Computed values

Within HSE06 hybrid DFT, a (001) slab of Pd₄LaGe₂ [P4₂/mnm] (3.9 Å slab) is found to have a calculated E_gap of 0.00 eV.

Within optB88-vdW, a (10-11) slab of Ni₈Ta₅ [R-3m] (12.2 Å slab) (remark: doubtful: it includes the strain energy of another functional's geometry) is found to have a surface energy of 2.85 J/m^2.

In2Ga2STe3 [R3m] was studied in HSE06 hybrid DFT, where its calculated E_gap equals 0.00 eV.

Sc₃S₂ [R-3c] was studied in SevenNet-0 (machine-learned potential), where its bulk modulus B equals 78 GPa.

Within DFT (PBEsol), Sr8MgIn2 [Immm] is found to have a formation energy from the elements of -0.16 eV atom⁻¹.

Within WC, D022 Al₃V is found to have a density of states within about 0.4 eV of the Fermi energy of 0.295 states/eV per atom.

Within HSEsol, a neutral Al vacancy in Sc2Mn3Al [R-3m] (24-atom cell) is found to have a density of states within about 0.4 eV of the Fermi energy of 0.543 states/eV per atom.

Within r2SCAN meta-GGA, the (110) surface of NbW5Mo4 [P4/mmm] (4.5 Å film) is found to have a surface energy of 3.09 J/m^2.

Nb₂CdO₆ [Amm2] was studied in DFT (PBEsol) (remark: doubtful), where its reciprocal of the direction-averaged inverse hole effective mass equals 2.990 m0.

The (100) surface of YNbN2 [Pnma] (8.4 Å film) was studied in AM05, where its valence band maximum below the vacuum level equals 3.42 eV.

NbNiP₂ [P6₃/mmc] was studied in r2SCAN meta-GGA, where its density of states within about 0.2 eV of the Fermi energy equals 0.405 states/eV per atom.

Within r2SCAN meta-GGA, PdZrSb [Pnma] is found to have a mean atomic volume of 19.7 Å3/atom. Experiment gives PdZrSb (Pnma) a volume of 19.17 Å³/atom (diffraction).

Be substituting for Al in C11b Cr2Al [I4/mmm] (20% Be) was studied in DFT (PBEsol), where its density of states within about 0.4 eV of the Fermi energy equals 0.776 states/eV per atom.

Within MACE-MPA-0 (machine-learned potential), NbTaNa₂O₆ [R3] is found to have a Debye temperature (elastic) of 460.8 K.

Within rev-vdW-DF2, HfSeTe [I-4m2] is found to have a calculated electronic gap between occupied and empty levels of 0.000 eV.

La substituting for Nb in cubic perovskite BaNbO3 [Pm-3m] (1 in 7) was studied in DFT (PBEsol), where its density of states within about 0.4 eV of the Fermi energy equals 0.226 states/eV per atom.

BaFeRhP2 [I-4m2] was studied in DFT (PBEsol), where its lowest zone-center optical phonon frequency (negative if imaginary) equals 89.82 cm⁻¹.

Within SevenNet-l3i5 (machine-learned potential), a neutral Ga vacancy in In3Ga2N5 [Imm2] (30-atom cell, from the pure elements) is found to have a formation enthalpy of 7.13 eV.

Within SevenNet-0 (machine-learned potential), Y2CdZnAs2O2 [P-4m2] is found to have a mean atomic volume of 18.8 Å3/atom.

A (311) slab of Rh₃Nb [Pm-3m] (3.5 Å slab) was studied in r2SCAN meta-GGA, where its surface energy equals 2.86 J/m^2.

Within r2SCAN+D3(BJ), the (100) surface of In2Ga2AlSb5 [I-4m2] (8.9 Å film) (remark: doubtful: it includes the strain energy of another functional's geometry) is found to have a surface energy of 0.62 J/m^2.

A neutral platinum vacancy defect (next to 6 Al, 2 Mo, 2 Nb and 2 Pt) in Al₄Pt₂MoNb [Pmm2] (calculated in a cell of 32 atoms) was studied in v2-sregTM, where its density of states within about 0.4 eV of the Fermi energy equals 0.554 states/eV per atom.

Cu₇Rh₃ [C2/m] was studied in DFT (PBEsol) (remark: without LO-TO splitting), where its top zone-centre optical mode equals 262 cm⁻¹.

Within HSE06 hybrid DFT, zinc incorporated on the silver sublattice (site 1 of 2) in AlTlAg₂S₄ [I-4] (substituted fraction x = 1/8) (remark: doubtful) is found to have a net spin magnetic moment per cell of 0.001 Bohr magnetons and a largest local spin magnetic moment μ_spin of 0.000 Bohr magnetons.

Within HSE06 hybrid DFT, a neutral phosphorus vacancy defect (site 3 of 3) in Al₂Ga₂P₃As [Pm] (calculated in a cell of 32 atoms) (remark: doubtful: the run may have ended in a false, metastable or unconverged electronic or spin state) is found to have a calculated widest band gap in the vicinity of the Fermi level of 1.022 eV, a net spin magnetic moment per cell of 0.000 Bohr magnetons and a largest local spin magnetic moment μ_spin of 0.000 Bohr magnetons.

Pb₂V₃Ti₃O [P1] was studied in DFT (PBEsol), where its mean atomic volume equals 15.1 Å3/atom.

Within HSE06+D3(BJ), TaHfSe [P4/nmm] is found to have a density of states within about 0.4 eV of the Fermi energy of 0.387 states/eV per atom.

Within r2SCAN meta-GGA, K2HgCl4 [C2/m] is found to have a formation energy from the elements of -1.60 eV atom⁻¹.

Within r2SCAN+D3(BJ), BiSb₃SeTe₅ [Pm] is found to have a median ħω of optical transitions of 1.937 eV and a ΔE_mix vs. P2/m Sb₄SeTe₅ and P2/m Bi₄SeTe₅ of 3.240 meV per atom.

A thin (010)-oriented layer of GdSi (approx. thickness 8 Å, Ti instead of the outermost Gd) was studied in HSE06 hybrid DFT, where its density of states within about 0.2 eV of the Fermi energy equals 0.380 states/eV per atom, its spin polarization near E_F equals -13.30 % and its largest local spin magnetic moment μ_spin equals 7.124 Bohr magnetons.

A (100) film of PtB (about 8 Å thick, with Co for the outermost Pt) was studied in DFT (PBEsol), where its work function φ equals 5.34 eV.

Within DFT (PBEsol), ZnAg₂AsSe₃S [P1] is found to have a density of states within about 0.4 eV of the Fermi energy of 0.314 states/eV per atom and a ΔE_mix vs. I-4 Ag₂ZnAsS₄ and I-4 Ag₂ZnAsSe₄ of 1.551 meV per atom.